[RS-DDH] delafossite CuGaO2 (R-3m): calculated largest energy gap near the Fermi level = 2.480 eV, calculated HOMO-LUMO gap = 2.480 eV; vs experimental value: band gap 2.55 eV (powder, optical absorption)
[r²SCAN0] zircon-type ZrSiO4, Se_Si, 1 out of 6: calculated largest energy gap near the Fermi level = 5.430 eV, calculated HOMO-LUMO gap = 5.430 eV; vs experimental value: undoped ZrSiO4 (body-centred tetragonal, I41/amd): band gap 6.5 eV (approximate)
[HISS] stannite Cu2ZnSiTe4 (I-42m), Nb_Zn, 1 out of 4 (remark: doubtful: the moment doesn't fit the electron count, so bands are partly filled on this k-mesh): calculated largest energy gap near the Fermi level = 0.218 eV, calculated HOMO-LUMO gap = 0.000 eV, total magnetization of the cell = 1.25 μ_B, maximum site-projected spin moment = 1.169 μ_B; vs experimental value: undoped Cu2ZnSiTe4 (stannite, I-42m): band gap 1.47 eV (300 K, direct)
[HSE] ordered Cd0.75Zn0.25S (P-4m2), Ga_Cd (site 2 of 2), 1 out of 12: calculated largest energy gap near the Fermi level = 2.079 eV, calculated HOMO-LUMO gap = 0.000 eV
[HSE] ordered PbS0.75Se0.25 (Cmmm), V_Pb^{0} (site 2 of 4), 32 atoms/cell: calculated largest energy gap near the Fermi level = 0.978 eV, calculated HOMO-LUMO gap = 0.000 eV
[r²SCAN] RbAgI2 (I-4m2): calculated largest energy gap near the Fermi level = 2.757 eV, calculated HOMO-LUMO gap = 2.757 eV
[DD-r²SCANH] Bi2O2Se (I4/mmm): calculated largest energy gap near the Fermi level = 1.238 eV, calculated HOMO-LUMO gap = 1.238 eV
[r²SCAN+rVV10] ordered Sc0.8Ga0.2N (I4/mmm), Ti_Sc (site 2 of 2), 1 out of 20: calculated largest energy gap near the Fermi level = 0.370 eV, calculated HOMO-LUMO gap = 0.000 eV
[HSE] Sn3Bi12S20Cl (P31m): calculated largest energy gap near the Fermi level = 0.864 eV, calculated HOMO-LUMO gap = 0.000 eV
[DD-r²SCANH] Mg3Sc2SiO8 (Cm), V_Mg^{0} (site 2 of 3), 28 atoms/cell (remark: doubtful): calculated largest energy gap near the Fermi level = 3.231 eV
[HSE] wurtzite-stannite Cu2ZnSiS4, Br_S (site 1 of 3), 1 out of 16: calculated largest energy gap near the Fermi level = 1.218 eV, calculated HOMO-LUMO gap = 1.218 eV, total magnetization of the cell = 1 μ_B, maximum site-projected spin moment = 0.274 μ_B; vs experimental value: undoped Cu2ZnSiS4 (orthorhombic, wurtzite-derived, Pmn21): band gap 2.94 eV
[mTASK] InGaAl2N4 (P-42c), C substituting for N, 1 in 16: calculated largest energy gap near the Fermi level = 1.189 eV, calculated HOMO-LUMO gap = 0.537 eV
[HSE] Ti3SeO8 (P1), N_O (site 3 of 8), 1 out of 24: calculated largest energy gap near the Fermi level = 2.164 eV, calculated HOMO-LUMO gap = 2.164 eV, total magnetization of the cell = 1 μ_B, maximum site-projected spin moment = 0.664 μ_B
[GW (G0W0@r²SCAN)] monoclinic ZrO2 (P21/c), Ca_Zr, 1 out of 8: calculated largest energy gap near the Fermi level = 3.281 eV, calculated HOMO-LUMO gap = 1.425 eV; vs experimental value: undoped ZrO2 (P21/c): band gap 5.5 eV
[HSE] ordered Sn0.4Ge0.2Si0.4 (P1), Al_Si (site 2 of 4), 1 out of 12: calculated largest energy gap near the Fermi level = 0.593 eV, calculated HOMO-LUMO gap = 0.000 eV
[TASK] LaTlSeTe (R3m), S_Te, doped with 25% sulfur: calculated largest energy gap near the Fermi level = 2.689 eV, calculated HOMO-LUMO gap = 2.689 eV
[HSE] Ca4IrO6 (R-3c), Zr_Ca (6-fold site), 1 out of 16: calculated largest energy gap near the Fermi level = 2.740 eV, calculated HOMO-LUMO gap = 1.023 eV, total magnetization of the cell = 2 μ_B, maximum site-projected spin moment = 0.682 μ_B
[HISS] Pb7Se5Te2 (C2/m), V_Te^{0}, 42 atoms/cell: calculated largest energy gap near the Fermi level = 0.547 eV, calculated HOMO-LUMO gap = 0.206 eV
[HSE] ordered W0.5Mo0.5Se1.25Te0.75 (Pm), Mo_W^{0} (next to 5 Se and 1 Te), 24 atoms/cell: calculated largest energy gap near the Fermi level = 1.271 eV, calculated HOMO-LUMO gap = 1.271 eV
[HSE12] Sb2Se2Te (R3m): calculated largest energy gap near the Fermi level = 0.702 eV, calculated HOMO-LUMO gap = 0.702 eV
[RS-DDH] Cd2HgZn3S6 (P3m1), Hg_Zn^{0} (site 2 of 3), 36 atoms/cell: calculated largest energy gap near the Fermi level = 1.919 eV, calculated HOMO-LUMO gap = 1.919 eV
[LDA] PbZnSe2 (P63mc), Ga_Pb, 1 out of 8 (remark: doubtful): calculated largest energy gap near the Fermi level = 0.208 eV
[HSE] ordered Hg0.5Zn0.5Te (P1), V_Te^{0} (site 2 of 6), 24 atoms/cell: calculated largest energy gap near the Fermi level = 1.295 eV, calculated HOMO-LUMO gap = 1.295 eV
[r²SCAN] K3NaMo2O8 (P-3m1), neutral F interstitial, 42-atom cell (remark: doubtful): calculated largest energy gap near the Fermi level = 2.778 eV